Simulation summary

(010) BiSeI surface in Pnma, no. 62, 4.2 Å film by DFT (PBE) => E<sub>vac</sub> − E<sub>CBM</sub> 3.97 eV; vs experiment: BiSeI (Pnma): electron affinity 4.1 eV (film, UPS ionisation energy minus the measured optical gap)
(11-20) GaAlNP surface in R3m, no. 160, 7.1 Å film by DFT (PBE) => E<sub>vac</sub> − E<sub>CBM</sub> 4.43 eV
1T-HfS<sub>2</sub> in P-3m1, no. 164, isolated sheet, 1 layer by optB88-vdW => E<sub>vac</sub> − E<sub>CBM</sub> 5.36 eV
CsSbF6 in R-3, (11-20) surface, 11.3 Å film by optB88-vdW => E<sub>vac</sub> − E<sub>CBM</sub> 5.33 eV